Within r²SCAN+U, K₂CuFeO₄ [R-3m, #166] (remark: the magnetic order is undecided) is found to have a site magnetic moment (max.) of 4.04 μB, a net magnetization of 0.36 T and a lowest energy among non-FM spin configurations, referenced to FM of -1 meV per magnetic atom.

NaNiInF6 [P321] was studied in r²SCAN+U (remark: the magnetic order is undecided), where its site magnetic moment (max.) equals 1.77 μB, its net magnetization equals 0.07 T and its lowest energy among non-FM spin configurations, referenced to FM equals -1 meV per magnetic atom.

AgNiF3 [Pnma] was studied in r²SCAN+U, where its site magnetic moment (max.) equals 1.74 μB, its net magnetization equals 0.00 T and its lowest energy among non-FM spin configurations, referenced to FM equals -51 meV per magnetic atom.

Within r²SCAN+U, Mn₆Ge₁₁O₂₈ [P-1, #2] (remark: the magnetic order is undecided) is found to have a site magnetic moment (max.) of 4.20 μB, a net magnetization of 0.24 T and a lowest energy among non-FM spin configurations, referenced to FM of -2 meV per magnetic atom.

Within r2SCAN, EuNi₅InAs₂ [P4/mmm, #123] is found to have a site magnetic moment (max.) of 6.80 μB, a net magnetization of 0.00 T, a modulus of the electron spin polarization P(EF) of 0.0 % and a lowest energy among non-FM spin configurations, referenced to FM of -4 meV per magnetic atom.

Rb₂CoO₃ [C2/m, #12] was studied in r²SCAN+rVV10, where its site magnetic moment (max.) equals 2.74 μB, its net magnetization equals 0.00 T and its lowest energy among non-FM spin configurations, referenced to FM equals -382.6 meV per magnetic atom.

EuTa₂O₆ [P4/mmm, #123] was studied in PBE, where its site magnetic moment (max.) equals 6.61 μB, its net magnetization equals 0.00 T, its modulus of the electron spin polarization P(EF) equals 0.0 % and its lowest energy among non-FM spin configurations, referenced to FM equals -4 meV per magnetic atom.

Within r²SCAN+U, ZnCrF₄ [C2/m, #12] is found to have a site magnetic moment (max.) of 3.12 μB, a net magnetization of 0.64 T and a lowest energy among non-FM spin configurations, referenced to FM of 0.6 meV per magnetic atom.

LiMnFeF6 [R3] was studied in HSE06, where its site magnetic moment (max.) equals 4.21 μB, its net magnetization equals 0.00 T and its lowest energy among non-FM spin configurations, referenced to FM equals -83 meV per magnetic atom.

brownmillerite-type Sr₂MnGaO₅ was studied in r²SCAN+U+rVV10, where its site magnetic moment (max.) equals 3.24 μB, its net magnetization equals 0.00 T and its lowest energy among non-FM spin configurations, referenced to FM equals -34 meV per magnetic atom. Experiment gives it an ordered moment of 3.16 μB (for Mn, neutron powder diffraction).

Within r²SCAN+U, Sr₂MnRuO₆ [I4/m, #87] is found to have a site magnetic moment (max.) of 3.24 μB, a net magnetization of 0.00 T, a modulus of the electron spin polarization P(EF) of 0.0 % and a lowest energy among non-FM spin configurations, referenced to FM of -108 meV per magnetic atom.

FeTi₂O₆ [P4₂/mnm, #136] was studied in r²SCAN+U, where its site magnetic moment (max.) equals 3.39 μB, its net magnetization equals 0.00 T and its lowest energy among non-FM spin configurations, referenced to FM equals -6 meV per magnetic atom.

Within r²SCAN+U, Sr₅La₂Mn₂O₁₀ [R-3m, #166] is found to have a site magnetic moment (max.) of 4.13 μB, a net magnetization of 0.00 T and a lowest energy among non-FM spin configurations, referenced to FM of -68 meV per magnetic atom.

Within r²SCAN+U, Fe₇O₉F₃ [P1, #1] is found to have a site magnetic moment (max.) of 3.94 μB and a lowest energy among non-FM spin configurations, referenced to FM of -239 meV per magnetic atom.

TlCuMnS₂ [Cc, #9] was studied in r2SCAN, where its site magnetic moment (max.) equals 4.03 μB, its net magnetization equals 0.00 T and its lowest energy among non-FM spin configurations, referenced to FM equals -127.4 meV per magnetic atom.

Within r2SCAN, LiYb₂ZnSn₂ [P-6m2, #187] is found to have a site magnetic moment (max.) of 0.24 μB, a net magnetization of 0.00 T, a modulus of the electron spin polarization P(EF) of 0.0 % and a lowest energy among non-FM spin configurations, referenced to FM of -1.1 meV per magnetic atom.